Crystal & Symmetry & System & Method & Remark & Result & experiment \\
\hline
cubic LiTiPdGa & F-43m, no. 216 & - & r²SCAN+rVV10 & - & average volume per atom 14.1 Å^3/atom & - \\
orthorhombic CrRuAs & Pnma, no. 62 & - & DFT-PBE & - & total magnetic moment per atom 0.00 μB per atom & - \\
cubic BaCu13 & Fm-3c, no. 226 & - & r²SCAN+rVV10 & - & density ρ 8.32 g cm⁻³; energy relative to competing phases -2 meV/atom; energy of cohesion 4.00 eV per atom; Fermi-level density of states 0.32 per eV per atom & - \\
tetragonal Cs3Li2Cl5 & P-4m2, no. 115 & - & DFT-r2SCAN & - & density ρ 3.34 g cm⁻³; energy relative to competing phases 25 meV/atom; energy of cohesion 3.34 eV per atom & - \\
monoclinic La2MnPtO6 & P2_1/c, no. 14 & - & r²SCAN+U & - & density ρ 8.00 g cm⁻³ & - \\
tetragonal Ca4CuBN4 & P4/mmm, no. 123 & - & DFT-PBE & - & formation energy from the elements -0.91 eV per atom & - \\
Gd(OH)3·H2O & P21 & compare: mixture & LDA against the same mixture & - & LDA decomposition energy (compound minus competing-phase mixture) 10 meV/atom & - \\
tetragonal CaFeO2 & I4_1/amd, no. 141 & element: Fe & PBEsol+U+V (U and V by linear response) & - & band gap calculated with PBEsol+U+V 2.80 eV & - \\
orthorhombic MgRhIn2 & Cmcm, no. 63 & - & DFT-r2SCAN & - & modulus of rigidity (G) 24 GPa; E-modulus 65 GPa & - \\
tetragonal Mn2CrO6 & P4_2/mnm, no. 136 & - & DFT-r2SCAN & the magnetic order is undecided & total magnetic moment per atom 0.00 μB per atom & - \\
orthorhombic BaYCuTe3 & Cmcm, no. 63 & - & DFT-r2SCAN & - & r2SCAN high-frequency relative permittivity 7.98 & - \\
Zr3O4S2 & P-3m1 & - & DFT-r2SCAN & - & average volume per atom 15.4 Å^3/atom & - \\
inverse perovskite lithium barium hydride & - & - & GW (G₀W₀@r²SCAN) & - & calculated bandgap energy 4.26 eV & - \\
rhombohedral CaLuCuTe3 & R3m, no. 160 & - & DFT-HSE06 & - & calculated bandgap energy 1.25 eV & - \\
alpha-sodium manganese dioxide & - & double counting: following, kelvin: 600 & PBEsol+DMFT at 600 K & - & magnetic-ion share of the DMFT DOS at the gap edge where that share is smaller (0 if gapless or if a wide band sets the gap) 67 % & - \\
LiTl2AlF6 & Fm-3m & - & DFT-HSE06 & - & calculated bandgap energy 5.51 eV & - \\
orthorhombic Sc2SeS2 & Immm, no. 71 & - & DFT-r2SCAN & - & total magnetic moment per atom 0.00 μB per atom & - \\
orthorhombic ScMoB4 & Cmcm, no. 63 & - & DFT-r2SCAN & - & calculated bandgap energy 0.00 eV & - \\
AlCr2WO8 & Imm2 & element: Cr & PBEsol+U+V & - & average linear-response Hubbard U 7.46 eV; metal–ligand Hubbard ⟨V⟩ (LR) 1.39 eV; d-state share of the valence band edge calculated with PBEsol+U+V 14 % & - \\
trigonal Ce2O2(CN2) & P-3m1, no. 164 & - & the Hubbard-I limit (on PBEsol, with multiplets scaled to measurement) & - & Hubbard-I f-ion valence 3; energy cost of promoting an electron from the occupied bands into the f states within Hubbard-I 6.7 eV & - \\
orthorhombic Cr2VO6 & Pna2_1, no. 33 & - & r²SCAN+U+rVV10 & - & density ρ 4.81 g cm⁻³; energy relative to competing phases 15 meV/atom & - \\
orthorhombic La2(CN2)NCl & Cmmm, no. 65 & - & r²SCAN+rVV10 & - & average volume per atom 18.0 Å^3/atom & volume = 18.23 Å³/atom (293 K, diffraction) \\
monoclinic Nb4O5I10 & P2, no. 3 & - & HSE06+D3 & - & formation energy from the elements -1.25 eV per atom & - \\
rhombohedral H3SCl & R3m, no. 160 & - & r²SCAN+D4 & - & formation energy from the elements -0.36 eV per atom & - \\